Calculated properties

Calculations on MnS in R-3m with DFT-r2SCAN yield a calculated width of the largest electronic gap close to EF of 1.623 eV and a calculated energy gap between occupied and unoccupied states of 1.623 eV. Calculations on the neutral Ge self-interstitial in ordered Sn0.125Si0.375Ge0.5 in I-42m (32-atom cell) with DFT-r2SCAN yield a calculated width of the largest electronic gap close to EF of 0.283 eV and a calculated energy gap between occupied and unoccupied states of 0.000 eV. Calculations on Sn substituting for In (site 1 of 2) in ZnIn2S4 in I-4 (10% Sn) with r2SCAN0 yield a calculated width of the largest electronic gap close to EF of 1.660 eV, a calculated energy gap between occupied and unoccupied states of 1.456 eV, a net spin magnetization integrated over the cell of 1 μ_B and a largest on-site spin moment of 0.159 μ_B. Measurements on undoped ZnIn2S4 (hexagonal, P63mc) find an optical gap of 2.44 eV (powder, hydrothermal flower-like particles about 1 um across, approximate value, UV-vis diffuse reflectance). With DFT-HSE06, we obtain for a neutral Mn vacancy in MnO in R-3m (28-atom cell) a calculated width of the largest electronic gap close to EF of 1.893 eV, a calculated energy gap between occupied and unoccupied states of 0.214 eV, a net spin magnetization integrated over the cell of 3 μ_B and a largest on-site spin moment of 4.533 μ_B. Measurements on undoped MnO (Fm-3m) find a band gap of 3.6 eV (298 K). Calculations on MgZn2S3 in R3m with DFT-PBEsol yield a calculated width of the largest electronic gap close to EF of 2.316 eV and a calculated energy gap between occupied and unoccupied states of 2.316 eV. With DFT-r2SCAN, we obtain for a neutral Sc-on-Cu antisite in ScCu2GaO4 in P-3m1 (32-atom cell) a calculated width of the largest electronic gap close to EF of 1.201 eV and a calculated energy gap between occupied and unoccupied states of 0.499 eV. With DFT-r2SCAN, we obtain for B substituting for C in Rb2PdC2 in P-3m1 (under -0.75% of biaxial strain in the (0001) plane, 1 in 12) a calculated width of the largest electronic gap close to EF of 1.167 eV and a calculated energy gap between occupied and unoccupied states of 0.000 eV. Measurements on Rb2PdC2 (P-3m1) find an optical gap of 2.77 eV (at the absorption edge's inflection point, at an unstated temperature, by diffuse reflectance, on a powder). With HSE03, we obtain for GeCSi10 in P1 a calculated width of the largest electronic gap close to EF of 0.428 eV and a calculated energy gap between occupied and unoccupied states of 0.428 eV. Calculations on N substituting for O (site 3 of 3) in KLaTi2O6 in Amm2 (1 in 18) with DFT-PBE (remark: doubtful) yield a calculated width of the largest electronic gap close to EF of 1.332 eV and a calculated energy gap between occupied and unoccupied states of 0.135 eV. With DFT-PBE, we obtain for Sc2Ge2Te5 in P-3m1 a calculated width of the largest electronic gap close to EF of 0.686 eV and a calculated energy gap between occupied and unoccupied states of 0.686 eV. With PBE+D3(BJ), we obtain for Sb substituting for Cd (site 4 of 5) in ordered CdS0.2Te0.8 in Cm (1 in 15) (remark: doubtful: the moment doesn't fit the electron count, so bands are partly filled on this k-mesh) a calculated width of the largest electronic gap close to EF of 0.490 eV and a calculated energy gap between occupied and unoccupied states of 0.000 eV. With DFT-HSE06, we obtain for C substituting for N (site 5 of 5) in ScIn3AlN5 in R3m (1 in 15) (remark: doubtful) a calculated width of the largest electronic gap close to EF of 0.843 eV. Calculations on Ca substituting for Lu in LuYO3 in P3m1 (1 in 6) with DFT-HSE06 yield a calculated width of the largest electronic gap close to EF of 5.794 eV and a calculated energy gap between occupied and unoccupied states of 0.000 eV. Calculations on Pb substituting for Na in NaMgBO3 in C2/c (1 in 6) with DFT-r2SCAN yield a calculated width of the largest electronic gap close to EF of 2.359 eV and a calculated energy gap between occupied and unoccupied states of 1.067 eV. Calculations on β-Si3N4 with HSE03 yield a calculated width of the largest electronic gap close to EF of 5.516 eV and a calculated energy gap between occupied and unoccupied states of 5.516 eV. When Si3N4 (Fd-3m) is measured, the band gap is 4.85 eV (powder, soft X-ray emission and absorption). With HSEsol, we obtain for ZnWO4 in P2/c a calculated width of the largest electronic gap close to EF of 4.178 eV and a calculated energy gap between occupied and unoccupied states of 4.178 eV. With HSE06@PBE, we obtain for a neutral Hf-on-Zr antisite in Hf2ZrSe6 in P-3m1 (36-atom cell) a calculated width of the largest electronic gap close to EF of 0.925 eV and a calculated energy gap between occupied and unoccupied states of 0.925 eV. With DFT-r2SCAN, we obtain for PbSnSSe in R3m a calculated width of the largest electronic gap close to EF of 0.337 eV and a calculated energy gap between occupied and unoccupied states of 0.337 eV. Calculations on Sb substituting for Pb in PbS in I4/mmm (under -0.5% of biaxial strain in the (001) plane, 12.5% Sb) with DFT-PBE yield a calculated width of the largest electronic gap close to EF of 0.645 eV and a calculated energy gap between occupied and unoccupied states of 0.000 eV. Experimentally, undoped PbS (NaCl type, Fm-3m) has a band gap of 0.42 eV (300 K, direct). Calculations on Pb substituting for Sc in zinc-blende ScN in F-43m (1 in 16) with mBJ yield a calculated width of the largest electronic gap close to EF of 1.871 eV and a calculated energy gap between occupied and unoccupied states of 0.775 eV. As measured, undoped ScN (Fm-3m) has a band gap of 0.9 eV. Calculations on a neutral S vacancy (next to 1 Ge) in Ag2GeS3 in Cm (36-atom cell) with PBEsol+D3(BJ) yield a calculated width of the largest electronic gap close to EF of 0.825 eV and a calculated energy gap between occupied and unoccupied states of 0.825 eV. In experiments on Ag2GeS3 (Cmc21), the optical gap is 2.04 eV (extrapolated as for an indirect gap, at an unstated temperature, by diffuse reflectance, on a polycrystalline sample). With HSE06@PBE, we obtain for a neutral N interstitial in Al3InN4 in P-43m (32-atom cell) (remark: doubtful) a calculated width of the largest electronic gap close to EF of 2.074 eV. With DFT-HSE06, we obtain for a neutral Al vacancy in Ga5Al2Sb7 in Imm2 (28-atom cell) (remark: doubtful) a calculated width of the largest electronic gap close to EF of 0.310 eV, a net spin magnetization integrated over the cell of 0.250 μ_B and a largest on-site spin moment of 0.056 μ_B. Calculations on NaO in P31m with DFT-r2SCAN yield a calculated width of the largest electronic gap close to EF of 2.461 eV and a calculated energy gap between occupied and unoccupied states of 2.461 eV.